DFT results

| formula | space group | system | method | remark | result | experiment |
|---|---|---|---|---|---|---|
| CdGa2As2 | Cmmm, no. 65 | - | r2SCAN+D3(BJ) | - | unit-cell edge length a 3.786 angstrom; lattice constant b 19.50 angstrom; unit-cell edge length c 2.731 angstrom; mass density 6.616 g/cm³; mean nearest-neighbour distance 2.619 angstrom; shortest Ga–X distance (X in the first shell) 2.591 angstrom | - |
| indium(III) antimonide | - | nanosheet | SevenNet-l3i5 (machine-learned potential) | - | enthalpy of formation 0.03 eV atom⁻¹ | - |
| MgZnCl4 | C2/m, no. 12 | under biaxial strain of +2.4% in the (100) plane | PBE+D3(BJ) | - | ΔE vs. the undeformed cell 6.275 meV per atom; ⟨σ_∥⟩ (tension positive) 2.024 GPa | - |
| TiNbCN | P4/mmm, no. 123 | - | DFT-PBEsol | - | density of states N(E) averaged over approximately E_F ± 0.2 eV 0.372 states/eV per atom; average v_F 7.443 10⁵ m/s | - |
| InSc2BN4 | Cm, no. 8 | - | RPBE | - | m_e* 0.20 mₑ | - |
| β-pyrochlore CsOs2O6 | - | uniaxially strained by +3% along [001] | SevenNet-0 (machine-learned potential) | - | ΔE vs. the undeformed cell 5.509 meV per atom; uniaxial stress σ (positive in tension) 3.939 GPa | - |
| CrTiCN | Pmmm, no. 47 | under +3% shear between [010] and [001] | DFT-PBE | - | net spin moment 0.00 μB/atom | - |
| cadmium(II) sulfide | F-43m, no. 216 | in the unit cell of CdSe | Stillinger-Weber (force field) | without LO-TO splitting | maximum zone-center phonon frequency (no LO-TO splitting) 349 1/cm | CdS (F-43m): highest zone-centre phonon 246 cm⁻¹ (film, 4.1 nm, 100 K, in situ resonant Raman) |
| Pb4C3Ge | R3m, no. 160 | - | DFT (r2SCAN) | - | density of states N(E) averaged over approximately E_F ± 0.2 eV 0.205 states/eV per atom | - |
| ScHfMo2Ga2 | Amm2, no. 38 | uniaxially strained by +1.5% along [010] | DFT-PBEsol | doubtful: the average over energy may be far from the value at the Fermi level itself, and can even change the other way | density of states N(E) averaged over approximately E_F ± 0.4 eV 0.721 states/eV per atom | - |
| beryllium | P63/mmc, no. 194 | under biaxial strain of +0.8% in the (0001) plane | PET-OMAD-S (machine-learned potential) | - | average volume per atom 7.9 Å^3/atom | unstrained Be (P63/mmc): volume 8.11 Å³/atom (diffraction) |
| scheelite-type zirconium orthosilicate | - | - | DFT-PBEsol | - | lowest zone-center optical phonon frequency (negative if imaginary) 198.5 1/cm; average electronic part of the relative permittivity 4.591; orientationally averaged refractive index in the long-wavelength limit 2.143; extraordinary minus ordinary refractive index -0.013 | ZrSiO4 (phase not stated): electronic permittivity 3.8 (from refractive index squared); ZrSiO4 (zircon, I41/amd): refractive index 1.923 (white light), size of the birefringence 0.053 (at 589 nm) |
| HfNbCN | P4/mmm, no. 123 | - | DFT-PBEsol | - | enthalpy of formation -1.21 eV atom⁻¹ | - |
| LiIrGa2 | Fm-3m | - | DFT (LDA) | - | enthalpy of formation -0.54 eV atom⁻¹ | - |
| InGaS2 | - | nanosheet | DFT-PBE | without LO-TO splitting | maximum zone-center phonon frequency (no LO-TO splitting) 320 1/cm | - |
| rhombohedral Ba2BiTaO6 | - | under biaxial strain of -2% in the (0001) plane | DFT-PBEsol | - | ΔE vs. the undeformed cell 9.039 meV per atom; ⟨σ_∥⟩ (tension positive) -4.567 GPa | - |
| MgYGaSnN4 | Pm, no. 6 | - | DFT-PBEsol | - | harmonic mean of the directional hole effective masses 2.409 mₑ; shear modulus (VRH average) 44.34 GPa; VRH Young's modulus 119.4 GPa | - |
| W4S7Se | P3m1, no. 156 | 1 GPa | GFN1-xTB (tight binding) | - | average volume per atom 17.0 Å^3/atom | - |
| K2TaNbO6 | P4/mmm, no. 123 | under biaxial strain of +1% in the (001) plane | DFT-PBE | - | ΔE vs. the undeformed cell 3.485 meV per atom; ⟨σ_∥⟩ (tension positive) 4.184 GPa | - |
| RuAsP | Pmn21, no. 31 | uniaxially strained by -0.75% along [001] | hybrid DFT (HSE06) | - | calculated minimum direct energy gap 1.541 eV | - |
| GeZnSSe | P-6m2, no. 187 | 1.5 GPa | rev-vdW-DF2 | - | unit-cell edge length a 3.783 angstrom; unit-cell edge length c 16.19 angstrom; mass density 4.121 g/cm³; mean nearest-neighbour distance 2.405 angstrom; shortest Zn–X distance (X in the first shell) 2.218 angstrom; distance from Zn to its farthest first-shell neighbor 2.218 angstrom | - |
| L12-ordered Cu3Ag | - | under biaxial strain of +2% in the (001) plane | DFT-PBEsol | - | average volume per atom 12.9 Å^3/atom | - |
| MgSnSSe | R3m, no. 160 | - | DFT-PBEsol | - | average volume per atom 22.7 Å^3/atom | - |
| Ti2PdZn | P4/mmm, no. 123 | under biaxial strain of -2% in the (001) plane | PET-OMAD-S (machine-learned potential) | - | average volume per atom 15.0 Å^3/atom | - |
| paraelectric CDP | - | - | DFT (r2SCAN) | - | calculated energy band gap 5.98 eV | - |
| SnGeS2 | - | sheet, on the lattice of SnGeSe2 | HSE06@PBE | - | VBM depth below vacuum 5.66 eV | - |
| Al4B4N7P | Pmm2 | - | r2SCAN+D3(BJ) | - | calculated energy band gap 1.84 eV | - |
| GST-225 | Cm, no. 8 | under biaxial strain of -2% in the (001) plane | DFT-PBEsol | - | ΔE vs. the undeformed cell 8.420 meV per atom; ⟨σ_∥⟩ (tension positive) -2.313 GPa | - |
| W2Mo2SeTe7 | P3m1 | -2% biaxial strain in the (0001) plane | rev-vdW-DF2 | doubtful | ΔE vs. the undeformed cell 10.65 meV per atom | - |
| Ga5BN4Sb2 | P3m1 | - | PET-OMAD-S (machine-learned potential) | without LO-TO splitting | maximum zone-center phonon frequency (no LO-TO splitting) 975 1/cm | - |
| CoV2S2Se2 | Cm | +0.5% biaxial strain in the (001) plane | DFT (LDA) | - | density of states N(E) averaged over approximately E_F ± 0.2 eV 0.677 states/eV per atom; ΔE vs. the undeformed cell 0.554 meV per atom; ⟨σ_∥⟩ (tension positive) 1.277 GPa | - |
| IrNiGeSi | Pmn21, no. 31 | in the unit cell of IrPtGeSi | DFT-PBEsol | - | density of states N(E) averaged over approximately E_F ± 0.2 eV 0.226 states/eV per atom | - |